r²SCAN run on Ga3Ni2 in #164 finished: calculated energy band gap = 0.00 eV
r²SCAN run on In8Ge6O20(BO4)(PO4) in P1 finished: ρ_calc = 5.58 g/cm³, signed distance to the hull of all other phases (positive above) = 45 meV atom⁻¹, cohesive energy E_c = 4.87 eV atom⁻¹
HSE run on AlGaZnLi2S5 in #5 finished: calculated energy band gap = 4.24 eV
HSE run on Cu3AsSe2S2 in C2 finished: formation energy per atom = -0.27 eV atom⁻¹
r²SCAN run on WSrN2 in #194 finished: magnetization M = 0.00 μB per atom
r2SCANh run on NaCaMg4Cr4Si5O24As in #120 finished: volume per atom = 10.1 Å3/atom
r²SCAN run on Hf5TaN6 in C2/m finished: ρ_calc = 14.03 g/cm³, signed distance to the hull of all other phases (positive above) = 88 meV atom⁻¹, cohesive energy E_c = 7.45 eV atom⁻¹, DOS at the Fermi level = 0.31 per eV per atom
r²SCAN run on Pd16BBi7 in P1 finished: magnetization M = 0.00 μB per atom
GGA-PBEsol run on Rb7Al6Si6 in Fmmm finished: ρ_calc = 2.02 g/cm³, signed distance to the hull of all other phases (positive above) = 24 meV atom⁻¹, DOS at the Fermi level = 0.26 per eV per atom
the study of adsorption in HSE06+D4 (starting from r2SCAN+rVV10's structures) run on Ag2AlF5 in Immm, (001) surface, slab: large finished: CO adsorption energy (HSE06+D4) = -0.50 eV
HSE06+D3 run on SnHfS3 in #11 finished: formation energy per atom = -1.24 eV atom⁻¹
r²SCAN run on Co4Fe4Ti in #139 finished: magnetization M = 1.89 μB per atom
r²SCAN run on Pt2Hf8N7 in R3m, (0001) surface finished: r2SCAN-calculated fluorine adsorption energy ΔE_F = -0.09 eV
r²SCAN run on HfSc2Y2N5 in #166 finished: ρ_calc = 6.79 g/cm³, signed distance to the hull of all other phases (positive above) = 51 meV atom⁻¹, cohesive energy E_c = 6.71 eV atom⁻¹, DOS at the Fermi level = 0.13 per eV per atom
r²SCAN run on lead(IV) oxide in #58 finished: volume per atom = 14.1 Å3/atom [experiment: PbO2 (P42/mnm): volume 13.88 Å³/atom (diffraction)]
r2SCAN with spin-orbit coupling run on Hg2GeTe4 in #82 finished: electronic band gap E_g at the r²SCAN+SOC level = 0.21 eV [experiment: band gap 0.4 eV (polycrystal, Goldsmid-Sharp estimate from the measured Seebeck maximum)]
r²SCAN run on Ti8C3N4 in I4/mmm finished: volume per atom = 10.3 Å3/atom
r2SCAN+rVV10 run on La4SnO4Cl2 in I4/mmm finished: volume per atom = 21.3 Å3/atom
DD-r2SCANH with spin-orbit coupling run on BaSr2Ge3O9 in P-1 finished: DD-r²SCANH direct–fundamental gap difference E_g,dir − E_g = 0.00 eV
r²SCAN run on Zr11Lu12PO41N in #8, (011) surface finished: γ_surf = 1.18 J m⁻²
r²SCAN run on TiAlLaSrO6 in #100 finished: volume per atom = 11.4 Å3/atom
r²SCAN run on BaTa2O6 in Pbam finished: ρ_calc = 7.93 g/cm³, signed distance to the hull of all other phases (positive above) = -47 meV atom⁻¹, cohesive energy E_c = 7.17 eV atom⁻¹ [experiment: BaTa2O6 (hexagonal, P6/mmm): density 7.65 g/cm³ (experimental density)]
r2SCAN, against HSE06's band edges run on SnAs2O5 in #60, Ta atom occupying a Sn lattice site (TaSn) finished: donor energy level below the bottom of the conduction band = 0.70 eV, acceptor level above the VBM = 1.41 eV, ionization energy of the deepest defect level, measured from the nearer band edge = 0.70 eV
HISS run on AlGa11O18 in #8 finished: band gap calculated with HISS = 5.59 eV
r²SCAN run on Zr3HfC4 in #166 finished: shear modulus μ = 177 GPa, E = 424 GPa
r²SCAN run on Ga6Ba16O in #5 finished: formation energy per atom = -0.48 eV atom⁻¹
r2SCAN+rVV10 run on La2BaO2 in #139 finished: calculated energy band gap = 0.00 eV
r2SCAN+rVV10 run on BiBa3O5 in #31 finished: formation energy per atom = -2.40 eV atom⁻¹
r2SCAN+rVV10 run on Sr2AuAs in Fm-3m finished: shear modulus μ = 30 GPa, E = 75 GPa
r²SCAN run on Nb4ZrSi2Sb in #140 finished: volume per atom = 17.7 Å3/atom
r²SCAN run on Mo6V2MgS16 in #58 finished: weighted surface energy of the Wulff shape = 0.58 J m⁻², fractional area of the dominant set of symmetry-equivalent faces on the Wulff polyhedron = 57 %, flatness of the equilibrium crystal habit = 3.92
r²SCAN run on ZnSiAs2 in C222 finished: shear modulus μ = 49 GPa, E = 121 GPa